Calculated properties

Experimentally, BaSiO3 (P212121) has a formation enthalpy of -1628 kJ/mol (298 K, calorimetry). With r²SCAN+rVV10, we obtain for orthorhombic BaSiO3 (barium metasilicate) (P2_12_12_1) an E_form of -3.27 eV/atom.